| Compound | Space group | Case | measured | Theory | Remark | V/N [Å³/atom] |
|---|---|---|---|---|---|---|
| AlB<sub>7</sub>As<sub>8</sub> | No. 25 | - | - | GFN1-xTB (tight binding) | doubtful: it relaxed to a cell whose proportions differ from the given one's by over 8% | 17 |
| KLuSeTe | Pmm2 | - | - | PET-OMat-S (machine-learned potential) | - | 42 |
| BaSrTi<sub>2</sub>O<sub>6</sub> | No. 38 | - | - | PET-OMAD-S (machine-learned potential) | - | 12 |
| wurtzite AlN | No. 186 | uniaxially strained by +2.4% along [11-20] | unstrained AlN (P63mc): volume = 10.43 Å³/atom (diffraction) | PET-OMat-S+D3(BJ) (machine-learned potential) | - | 11 |